Simulation summary

fcc elemental rhodium by DFT (PBE) => cell volume per atom 14.1 Å3/atom; vs experimental value: volume 13.75 Å³/atom (diffraction)
GaScAl2O6 (R3), -0.75% biaxial strain in the (0001) plane by DFT (PBEsol) => cell volume per atom 9.5 Å3/atom
3R-WS2 (R3m), at 0.5 GPa by PBE+D3(BJ) => a 3.152 Å, c lattice constant 17.97 Å, crystallographic density Dx 7.987 g/cm3, mean nearest-neighbor separation 2.406 Å, minimum first-shell distance around W 2.406 Å, maximum distance from W to its first-shell neighbors 2.407 Å; vs experimental value: WS2 (3R, R3m) at ambient pressure: a = 3.162, c = 18.35 Å, density 7.73 g/cm³
zirconium nitride fluoride (P-43m) by SevenNet-0 (machine-learned potential) => cell volume per atom 12.4 Å3/atom
CaZnNI (R3m) by PET-OMat-S (machine-learned potential) => cell volume per atom 19.8 Å3/atom
CoNiSi4 (P4/mmm), +0.5% biaxial strain in the (001) plane by GFN1-xTB (tight binding) => cell volume per atom 14.2 Å3/atom
AuSbSSe (Amm2), at 2 GPa by DFT (PBE) => cell volume per atom 21.9 Å3/atom
Hf3TiO8 (Pmm2) by DFT-LDA => cell volume per atom 10.3 Å3/atom
Ge3Si5 (Amm2), +2% biaxial strain in the (100) plane, other dimensions held by GFN1-xTB (tight binding) (remark: without LO-TO splitting) => highest Γ-point phonon frequency 403 cm^-1
rubidium hydride (Fm-3m), on the lattice of KH by GW (G₀W₀@PBE) => theoretical smallest direct gap 5.003 eV
Sr3Ni2O5 (Immm), -1.2% biaxial strain in the (100) plane by rigid-ion Morse (force field) (remark: doubtful: it relaxed to a cell whose proportions differ from the given one's by over 8%) => energy difference ΔE with respect to the unstrained lattice 3.919 meV per atom, average in-plane normal stress (+ tensile, − compressive) -3.682 GPa
LaSc2AlO6 (Pmn21) by hybrid DFT (HSE06) => theoretical energy band gap 5.36 eV
ZrSi5C6 (P3m1) by DFT (PBEsol) => electron effective mass m* 0.32 m_e
rutile titanium(IV) oxide by DFT (r2SCAN) => theoretical energy band gap 2.22 eV; vs experimental value: band gap 3.0 eV (rutile)
wurtzite carborundum, -1.5% biaxial strain in the (10-10) plane by GFN1-xTB (tight binding) => theoretical energy band gap 2.69 eV; vs experimental value: unstrained SiC (2H, P63mc): band gap 3.3 eV (indirect)
In4NSb3 (P-4m2) by DFT-LDA => N(E) within ~0.2 eV of EF 0.214 states/eV per atom
CaPbSn2O6 (P4/mmm) by DFT-LDA (remark: doubtful) => harmonic average of the effective mass of holes over crystal directions 1.657 m_e
w-boron nitride (P63mc) by GW (G₀W₀@PBE) => theoretical energy band gap 6.73 eV; vs experimental value: BN (hexagonal, P63/mmc): band gap 6.4 eV (approximate)
B20 manganese silicide (P213), -1% biaxial strain in the (001) plane by DFT (PBE) => N(E) within ~0.2 eV of EF 0.614 states/eV per atom, electron spin polarization in an energy window around EF -50.89 %, highest spin moment of any atom 1.004 μB, energy difference ΔE with respect to the unstrained lattice 3.526 meV per atom, average in-plane normal stress (+ tensile, − compressive) -4.580 GPa; vs experimental value: unstrained MnSi (B20, P213): ordered moment 0.4 μB (for Mn, approximate, helical ordered state)
tetranickel nitride (P-43m) by MACE-MPA-0 (machine-learned potential) => Voigt–Reuss–Hill shear modulus 14.68 GPa, modulus of elasticity (Hill average) 42.81 GPa, C11 191.3 GPa, C12 158.5 GPa, C44 13.65 GPa, Voigt-Reuss-Hill Poisson ratio ν_VRH 0.458
Pb2HfSnO6 (I4mm), at 4 GPa by SevenNet-0 (machine-learned potential) => cell volume per atom 13.9 Å3/atom
Zn5S2Te3 (R3m), -0.75% uniaxial strain along [1-100] by DFT (PBEsol) (remark: doubtful: the gap is so narrow that the bands may be inverted) => electron effective mass m* 0.10 m_e
Hf3CN2 (Immm) by SCAN => theoretical energy band gap 0.00 eV
Ba3ZrTi2O9 (P4mm), -3.6% biaxial strain in the (001) plane by DFT (PBEsol) => perpendicular strain ε⊥ along the (001) normal 6.725 %